First-principles data

1. Sc2TiInO in P4/mmm, on the lattice of Sc2TiAlO: HSE06 calculated band gap 0.00 eV
2. SnTiO₄ in Cmmm, no. 65: r²SCAN calculated band gap 2.20 eV
3. AgTa₂F₁₂ in P1̄, no. 2: LDA volume 13.1 Å³ per atom [observed: volume = 14.84 Å³/atom (diffraction)]
4. NaScBi2O6 in R3, +1.5% biaxial strain in the (0001) plane: PBEsol energy relative to the unstrained cell 4.143 meV/atom, mean in-plane stress, positive in tension 3.141 GPa
5. Zn₂PdNb in P4/mmm, no. 123: HSE06 elastic Debye temperature 317.0 K
6. IrTa₂ in I4/mmm, no. 139: r²SCAN lowest optical phonon at the zone centre (negative if imaginary) 110.5 cm⁻¹
7. B₅AlN₄As₂ in P3m1, no. 156: PET-OMat-S (machine-learned potential) volume 9.3 Å³ per atom
8. TiCs₂Cl₄Br₂ in C2/m, no. 12: PBEsol shear modulus (Hill average) 5.08 GPa, Young's modulus (Hill average) 13.24 GPa, Poisson's ratio (Hill average) 0.304, longitudinal speed of sound in a polycrystal 2.196 km/s, transverse speed of sound in a polycrystal 1.164 km/s
9. Al₃Au₅AgZr₃ in Imm2, no. 44: PET-OMat-S (machine-learned potential) lowest optical phonon at the zone centre (negative if imaginary) 36.30 cm⁻¹
10. Zn2Sc2Zr in I4/mmm, on the lattice of Mg2Sc2Zr: r2SCAN+SOC density of states within about 0.2 eV of the Fermi level 0.885 states/eV per atom
11. ZnCsSb in P6̄m2, no. 187: PBEsol bulk modulus 27 GPa
12. IrAgS₂ in P3̄m1, no. 164: r2SCAN+D3(BJ)-ATM formation energy -0.35 eV per atom